Be1 Bi7 Cu1 Pd15 [P1, triclinic]
functional: DFT (r2SCAN)
shear modulus: 20 GPa
Young's modulus: 55 GPa

Be1 C1 O3 [P4_122, tetragonal]
functional: DFT (r2SCAN)
formation energy: -2.06 eV per atom
measured: Be1 C1 O3 (phase not stated): formation enthalpy -1024 kJ/mol

Ca2Ta3N6 [C2/m]
functional: DFT (r2SCAN)
formation energy: -1.39 eV per atom

N2 Sc1 Y1 [R-3m, rhombohedral], H_i center
functional: r2SCAN, against HSE06's band edges
formation energy of interstitial H⁺ at the valence-band top: 0.06 eV

Cs2 F4 Gd1 H2 Na1 [P-3m1, trigonal]
functional: DFT (r2SCAN)
remark: the magnetic order is undecided
net magnetic moment: 0.70 μB per atom

Ge1 Ni5 Sb1 [Cmcm, orthorhombic]
functional: DFT (r2SCAN)
density: 8.41 g/cm³
energy above competing phases: 68 meV/atom
cohesive energy: 4.39 eV/atom
states at Fermi level: 0.68 per eV per atom

Cu6 Ga1 Ge1(113) [P4/mmm, tetragonal]
functional: DFT (r2SCAN)
surface energy: 1.23 J/m²

ordered Sn0.5Si0.5O2 [I4_1/amd, tetragonal]
functional: r2SCAN+rVV10
volume: 10.5 Å³ per atom

Al1 Ba2 Bi1 S5(011) [Pnma, orthorhombic]
functional: r2SCAN+rVV10
surface energy: 0.42 J/m²

Ti4Ni2Pt3 [Cmmm]
functional: DFT (r2SCAN)
remark: the magnetic order is undecided
largest atomic moment: 0.48 μB
magnetisation: 0.11 T
size of the spin polarisation at Fermi level: 12 %
lead of parallel spins over the best other order: 1 meV per magnetic atom

Si1 Te2(100) [Ibam, orthorhombic]
functional: r2SCAN+rVV10
surface energy: 0.16 J/m²

Ra1 S5 Si2 [I-42d, tetragonal]
functional: DFT (r2SCAN)
net magnetic moment: 0.00 μB per atom

C2 Li2 [Immm, orthorhombic]
functional: DFT (r2SCAN)
density-of-states mass of the electrons: 0.71 mₑ
density-of-states mass of the holes: 5.02 mₑ
electrons' least distance to the next band, among the states near their edge: 2.15 eV
electron mass in the lightest direction: 0.48 mₑ
electron mass in the heaviest direction: 1.17 mₑ
distance from the electrons' edge to the other spin's: 0.00 eV

BiS2 [Cmc21]
functional: vdW-DF-cx
density: 6.37 g/cm³
energy above competing phases: 9 meV/atom

As2 C2 Zr3 [P6_3/mmc, hexagonal]
functional: DFT (r2SCAN)
volume: 16.3 Å³ per atom

C2 Sm2 W1(103) [P4_2/mnm, tetragonal]
functional: DFT (r2SCAN)
surface energy: 1.76 J/m²

ScMoGe [P-62m], (11-20) surface
functional: DFT (r2SCAN)
surface energy: 1.79 J/m²

H1 In2 N1 Rb6 S5 [P1, triclinic], start: r²SCAN
functional: GW (G0W0@r2SCAN)
theoretical band gap: 3.72 eV

K1 Mo1 Pb12 S14 [R-3, rhombohedral]
functional: DFT (r2SCAN)
remark: the magnetic order is undecided
net magnetic moment: 0.11 μB per atom

Pt3In3Ge4 [Im-3m]
functional: DFT (r2SCAN)
density: 10.66 g/cm³
energy above competing phases: 58 meV/atom
cohesive energy: 4.34 eV/atom
states at Fermi level: 0.25 per eV per atom

AgCrSe2 [R3m]
functional: hybrid DFT (HSE06)
theoretical least direct gap: 1.93 eV
theoretical band gap with spin-orbit coupling: 1.10 eV
measured: band gap 0.5 eV (ordered layered phase, single crystal, optical conductivity from reflectivity); AgCrSe2 (R3m): smallest direct gap 0.84 eV (film, 100 nm, optical absorption edge)

Gd2 Mg1 O6 Zr1 [R3, rhombohedral]
functional: hybrid DFT (HSE06)
theoretical band gap: 6.11 eV

Al4Si33C36 [P3m1], no spin
functional: DFT (r2SCAN)
formation energy: -0.22 eV per atom

CoP [Pnma]
functional: DFT (r2SCAN)
shear modulus: 118 GPa
Young's modulus: 296 GPa